With r2SCAN+rVV10, we obtain for Y2Si2O7 (P-1) a G of 55 GPa and a modulus of elasticity in tension of 136 GPa. When Y2Si2O7 (C2/m) is measured, the shear modulus is 65 GPa. When Y2Si2O7 (beta (type C), C2/m) is measured, the Young's modulus is 188 GPa (ceramic, 300 K, nanoindentation). With HSE06, we obtain for rocksalt NaH a calculated smallest valence-to-conduction band separation at the same k-point of 5.87 eV. With r2SCAN+rVV10, we obtain for Ba4Be3SiO6N2 (#53) a volumetric mass density of 5.63 g/cm3, a ΔE vs. competing phases of 8 meV/atom and an E_coh per atom of 5.85 eV per atom. Calculations on Tl2Zn3Mo6O16 (#166) with HSE06 yield a calculated smallest valence-to-conduction band separation at the same k-point of 2.54 eV and a calculated SOC-corrected band gap of 2.43 eV.